Simulation summary

Crystal; Space group; Case; Method; Result; expt.
Ti₅Be₃(110) surface; P4/mmm; -; DFT-r2SCAN; surface energy σ 2.33 J/m²; -
InGeSe; R-3m; -; HSE06 with spin-orbit coupling where it matters, over all directions; electron effective mass 0.08 m_e; -
Ti3GeO8; C222; -; DFT-r2SCAN; magnetic moment per atom 0.00 μB/atom; -
wurtzite-stannite Cu₂MgSiSe₄; -; temperature: 300; Boltzmann equation in the hybrid HSE06; "average lattice thermal conductivity at 300 K from the Boltzmann transport equation (HSE06) 3.27 W/m-K; smallest principal value of the HSE06 BTE lattice thermal conductivity tensor at 300 K 2.80 W/m-K; κL anisotropy (max/min) at 300 K from the HSE06 phonon BTE 1.28; mean frequency-normalised phonon linewidth at 300 K from HSE06 Boltzmann transport 2.60 %; off-diagonal fraction κOD/κL at 300 K from phonon Boltzmann transport at the HSE06 level 4.12 %"; -
NbO(AsO₄); P4/n; -; r2SCAN+rVV10; magnetic moment per atom 0.00 μB/atom; -
ternary skutterudite Ge3Ir2Se3; R-3; -; AMSET without the carriers' screening of phonons (r2SCAN's bands fitted to HSE06's, with spin-orbit coupling); "hole mobility at 600 K (AMSET) 187 cm2/V·s; (S²σ)_max for hole doping (AMSET, T = 600 K) 9.2 μW/(cm K²); AMSET-predicted Seebeck coefficient α at nh = 10¹⁹ cm⁻³ and T = 600 K 193 μV/K; ZT_max (p-type, T = 600 K, κph assumed) 0.41; AMSET hole mobility along the second-best axis at 600 K 187 cm2/V·s; polar optical phonon scattering rate of holes in the pure crystal at 600 K 41.1 per ps"; -
SrPtIn₄; Cmcm; -; Eliashberg theory (on r2SCAN's linear response, with PBEsol's spin-orbit correction); "λep⟨(ħω)²⟩ 48.3 meV²; logarithmic moment ω_log of the Eliashberg spectral function at the r2SCAN level, after any spin-orbit correction 9.0 meV"; -
SrCaTi2O6; Cmcm; (101) surface; r2SCAN+rVV10; ionization potential (IP) 6.65 eV; -
MgSnF₆; R-3; non-spin-polarized; DFT-r2SCAN; bulk modulus B 23 GPa; -
BaAg₄Te₃(110) surface; P4/mmm; -; r2SCAN+rVV10; surface energy σ 0.49 J/m²; -
chalcopyrite CdGeAs₂; -; -; HSE06+D3; calculated band gap 0.71 eV; band gap = 0.53 eV
SrCu₂GeS₄; P3₂21; -; r2SCAN+rVV10; "G-modulus 34 GPa; Young's modulus of elasticity 87 GPa"; -
monoclinic HfO₂; -; -; PBE0; total (electronic + ionic) dielectric constant 16.8; static permittivity = 17 (monoclinic)
TlHfTe₂; R-3m; -; r2SCAN+rVV10; mean atomic volume 30.6 Å³ per atom; -
La₃AlS₆; Cmc2₁; -; HSE06+D3; "calculated Eg (direct) 3.01 eV; mass density 4.24 g/cc; energy above the lowest-energy combination of other phases 41 meV per atom"; -
Sc₂Si; Pnma; -; DFT-r2SCAN; mean atomic volume 20.4 Å³ per atom; -
orthorhombic PdS₂; -; -; HSE06, on the structure from r2SCAN+rVV10, of the electrons alone, at long wavelengths; "optical birefringence from the HSE06 hybrid functional 1.169; refractive index from the HSE06 hybrid functional 3.113"; -
Sc₂SnTe₄; C2/m; -; r2SCANh; magnetic moment per atom 0.00 μB/atom; -
BeZnSi₂P₄; I-4; -; strained cells' levels (r2SCAN, without spin-orbit coupling); CBM deformation potential E_def 2.3 eV; -
Sr5Nb4O15; P-3c1; -; DFT-HSE06; "calculated Eg (direct) 4.50 eV; mass density 5.48 g/cc; energy above the lowest-energy combination of other phases -5 meV per atom"; "optical gap = 4.04 eV (at an unstated temperature, from the onset of diffuse reflectance, on a powder); Sr5Nb4O15 (phase not stated): density = 5.49 g/cm³ (from XRD lattice parameters)"
VMo₄Si₃(301) surface; I4/mcm; -; DFT-r2SCAN; surface energy σ 2.76 J/m²; -
SrGa₂As₂; P2/m; -; DFT-r2SCAN; "mass density 5.14 g/cc; energy above the lowest-energy combination of other phases -22 meV per atom; cohesive energy per atom 3.42 eV/atom"; density = 5.175 g/cm³ (monoclinic, 200 K, X-ray density)
Cu₂CdGeTeS₃; Cm; -; DFT-HSE06; mean atomic volume 22.1 Å³ per atom; -
ilmenite-type ZnTiO3; R-3; -; HSE06+D3; "calculated Eg (direct) 4.91 eV; mass density 5.32 g/cc; energy above the lowest-energy combination of other phases -4 meV per atom"; band gap = 3.06 eV, density = 5.16 g/cm³
zinc-blende GaP; F-43m; -; r2SCAN+rVV10; formation energy per atom -0.52 eV/atom; formation enthalpy = -102.5 kJ/mol (zincblende, 300 K)
TbNiSb₂; P4/nmm; -; r2SCAN, with independent particles; "k_film(193 nm) 2.27; index of refraction of the film at 193 nm 1.52; film thickness required to reach an optical density of 3 at 193 nm 48 nm"; -
orthorhombic PdSi; -; -; DFT-r2SCAN; "London magnetic penetration depth of the defect-free crystal (r2SCAN plus any SOC correction) 42 nm; clean-limit coherence length (r2SCAN, with any SOC correction) 6072 nm; λ⟨ω²⟩ (r2SCAN, with any SOC correction) 178 meV²; logarithmic moment ω_log of the Eliashberg spectral function at the r2SCAN level, after any spin-orbit correction 16.9 meV"; -
Pd₈AuTe₂; Pnma; -; DFT-r2SCAN; "mass density 11.89 g/cc; energy above the lowest-energy combination of other phases 42 meV per atom; cohesive energy per atom 3.89 eV/atom; total density of states (TDOS) at EF 0.44 per eV per atom"; -
cubic spinel Ge₃N₄; -; -; DFT-r2SCAN; calculated band gap 2.68 eV; -
pentlandite Co₉S₈; -; -; DFT-r2SCAN; "inverse absorption coefficient α⁻¹ at 30.4 nm from time-dependent density functional theory 28.3 nm; inverse absorption coefficient α⁻¹ at 58.4 nm from time-dependent density functional theory 7.3 nm; TDDFT reflectance at 30.4 nm 0.67 %; TDDFT reflectance at 58.4 nm 23.0 %"; -
MgNiP; Pnma; -; DFT-r2SCAN; "mass density 4.70 g/cc; energy above the lowest-energy combination of other phases 23 meV per atom; cohesive energy per atom 3.90 eV/atom; total density of states (TDOS) at EF 0.42 per eV per atom"; -
Sc₄SbTe₃; Cmmm; -; DFT-PBEsol; bulk modulus B 70 GPa; -